PbBi2Te4 [R3m], sheet, 1 layer / DFT-HSE06 (remark: doubtful: the step to a band edge, which was taken from another method's bands, may not hold here) / calculated band gap 0.17 eV; vs experimental value: bulk PbBi2Te4 (phase not stated): band gap 0.2 eV (approximate)
2H-SnS2 [P-3m1], sheet, 4 layers / DFT (LDA) / calculated band gap 1.35 eV; vs experimental value: SnS2 (P-3m1): band gap 2.27 eV (monolayer)
LiSbO3 [R-3] / HSE06@PBE / calculated band gap 4.51 eV
α-SnSe [Pnma], sheet, 1 layer / GLLB-SC / calculated band gap 1.68 eV; vs experimental value: SnSe (alpha phase monolayer, staggered black-phosphorus type, Pnma): band gap 2.12 eV (monolayer, film, 4.2 K, scanning tunneling spectroscopy)